crystal	symmetry	system	functional	remark	result	expt.
CdZn3Hg2S5Se	Cm	-	r2SCAN+rVV10	-	mean electron mass 0.11 electron masses	-
half-Heusler ScPtSb	-	-3% biaxial strain in the (110) plane	TPSSh	-	calculated smallest direct gap 1.310 eV	-
wurtzite BAs	-	-3% uniaxial strain along [0001]	WC	-	energy relative to the unstrained cell 15.22 meV/atom; uniaxial stress, positive in tension -12.13 GPa	-
intermetallic CaAu3Ga2	Cmmm	-	r2SCAN+SOC	-	density of states within about 0.4 eV of the Fermi level 0.329 states/eV per atom	-
intermetallic MgHfZn2	Fm-3m	on the lattice of MgTiZn2	HSE12	-	calculated band gap 0.00 eV	-
MgZn2Se2Te	P3m1	-	PET-OMat-S+D3(BJ) (machine-learned potential)	-	mean lattice thermal conductivity at 300 K 6.057 W/(m K); lattice thermal conductivity across the c axis at 300 K 6.443 W/(m K); lattice thermal conductivity along the c axis at 300 K 5.284 W/(m K); mean lattice thermal conductivity at 300 K with a single isotope of each element 6.266 W/(m K)	-
BiSbO4	I4_1/a	on the lattice of BiVO4	DFT (PBEsol)	without LO-TO splitting	top optical phonon 731 cm⁻¹	unstrained BiSbO4 (C2/c): highest zone-centre phonon 783 cm⁻¹ (powder, Raman)
Ag2GeTe2Se	Cmc2_1	-	r2SCAN meta-GGA	-	energy of formation -0.12 eV per atom	-
CsSbO2	C2/c	-	PET-OMAD-S (machine-learned potential)	-	shear modulus (Hill average) 9.58 GPa; Young's modulus (Hill average) 25.05 GPa; Poisson's ratio (Hill average) 0.307; longitudinal speed of sound in a polycrystal 2.611 km/s; transverse speed of sound in a polycrystal 1.377 km/s; elastic Debye temperature 159.9 K	-
ZrWC	P-62m	-	DFT (PBEsol)	-	bulk modulus 254 GPa	-
intermetallic CrMo3Ru2	R-3m	-	HSE06 hybrid DFT	-	lowest optical phonon at the zone centre (negative if imaginary) 65.54 cm⁻¹	-
intermetallic Mg3CuNi2In3	P-62m	-	HSE06 hybrid DFT	-	calculated band gap 0.00 eV	-
GaAl2As3	I-4m2	+1.2% biaxial strain in the (110) plane	DFT (PBEsol)	without LO-TO splitting	top optical phonon 380 cm⁻¹	-
gold bismuth sulfide AuBiS2	R-3m	+1.5% biaxial strain in the (0001) plane	WC	-	energy relative to the unstrained cell 1.764 meV/atom; mean in-plane stress, positive in tension 0.637 GPa	-
strontium cadmium fluoride SrCdF4	I4_1/a	-	HISS	doubtful	hole mass (harmonic mean over directions) 4.398 m_e	-
InB3N4	P-4m2	-	HSE06 hybrid DFT	-	lowest optical phonon at the zone centre (negative if imaginary) 155.3 cm⁻¹	-
sodium thallium tantalum selenide Na2TlTaSe4	I-42m	-	DFT (PBEsol)	-	lowest optical phonon at the zone centre (negative if imaginary) 38.54 cm⁻¹; mean electronic relative permittivity 7.165; long-wavelength refractive index (mean over directions) 2.677; birefringence (extraordinary less ordinary index) 0.209	-
BeCdGe2As4	I-4	-	r2SCAN meta-GGA	-	energy of formation -0.16 eV per atom	-
intermetallic BaSr2Cd	I4/mmm	on the lattice of BaSr2Zn	optB86b-vdW	-	density of states within about 0.2 eV of the Fermi level 0.947 states/eV per atom	-
ZnCd2Te3	Cmc21	-	HISS+SOC	doubtful: it includes the strain energy of another functional's geometry	energy of mixing from ZnTe and CdTe in the P63mc structure 3.571 meV/atom	-
Hf4NiGe	I422	-	MACE-MPA-0 (machine-learned potential)	without LO-TO splitting	top optical phonon 202 cm⁻¹	-
ZrSn2S4Se2	Cm	-	r2SCAN+D3(BJ)	-	lowest optical phonon at the zone centre (negative if imaginary) 41.00 cm⁻¹	-
calcium lanthanum tin oxide CaLa2SnO	P4/mmm	-	HSE06 hybrid DFT	doubtful: it includes the strain energy of another functional's geometry	energy of formation -1.56 eV per atom	-
calcium iridium germanide CaIr2Ge2	I4/mmm	-	DFT-LDA	without LO-TO splitting	top optical phonon 305 cm⁻¹	-